Simulation summary

Measurements on TiSi2 (Fddd) find a work function of 3.95 eV. According to DFT (PBE), the (001) surface of C54 TiSi2 (Fddd) (4.3 Å film) has a work function of 3.97 eV. At the revPBE level, a neutral germanium antisite on the silicon site in Ge₅Si (P2₁) (24-atom cell, Ge-rich growth conditions) shows a defect formation energy of 0.06 eV. According to hybrid DFT (HSE06), an isolated sheet of GeSb₂Se₄ (R3m) (number of layers: 1) (remark: doubtful) has an electron affinity of 4.69 eV. According to DFT (PBEsol), GeSnTe₂ (Cm) has a volume of 28.3 Å³/atom. At the DFT (PBEsol) level, SrCaMo2O8 (I-4) shows a hole mass (harmonic mean over directions) of 2.381 m_e. According to GLLB-SC, Ge2SSe (Pmc21) has a hole mass (harmonic mean over directions) of 1.590 m_e. At the DFT (PBEsol) level, a neutral silicon antisite on the tin site in GeO₈SiSn₂ (Immm) (supercell of 24 atoms) shows a mean outward shift of the defect site's first shell of neighbours of -0.158 Å and a largest shift of a host atom of 0.206 Å. Measurements on MgWO4 (P2/c) find an optical gap of 4.17 eV (at an unstated temperature, by ultraviolet–visible spectroscopy, on a sample made by solid-state reaction). At the DFT (r2SCAN) level, the (010) surface of wolframite-type MgWO4 (P2/c) (5.8 Å film) shows a calculated band gap of 4.43 eV. According to DFT (r2SCAN), CaGaN (P4/nmm) (remark: doubtful) has a density of states within about 0.4 eV of the Fermi level of 0.134 states/eV per atom. According to PET-OMat-S (machine-learned potential), a neutral Ga vacancy in FeGa2Se4 (P-42m) (28-atom cell, from the pure elements) has a defect formation energy of 2.06 eV. At the DFT (LDA) level, AlSb₂Sc(112̄0) (R3m) (8.9 Å thick film) (remark: doubtful: the cells may differ in a second way, such as a distortion that only some of them made, so their differences needn't come from the stated change) shows a calculated band gap of 0.33 eV. According to DFT (r2SCAN), LiSb (P4/mmm) (remark: doubtful) has a density of states within about 0.4 eV of the Fermi level of 0.323 states/eV per atom. At the DFT (PBEsol) level, a neutral aluminum antisite on the palladium site in Al₃Pd₂ (C2/m) (biaxial ε∥ = -1.5% on (112̄0), 30 atoms/cell) shows a mean outward shift of the defect site's first shell of neighbours of 0.048 Å and a largest shift of a host atom of 0.190 Å. According to DFT (r2SCAN), Ge₂Hf₃(100) (P4/mbm) (10.6 Å thick film) has a density of states within about 0.2 eV of the Fermi level of 0.751 states/eV per atom. At the DFT (PBEsol) level, CrFe₂(101̄0) (P3̄m1) (6.9 Å thick film) shows a density of states within about 0.2 eV of the Fermi level of 1.290 states/eV per atom, a spin polarisation near the Fermi level of 0.64 % and a largest spin moment on one atom of 2.263 μB. At the DFT (LDA) level, AlCuIn (F4̄3m) shows a density of states within about 0.2 eV of the Fermi level of 0.332 states/eV per atom and a mean Fermi velocity of 11.75 10⁵ m/s.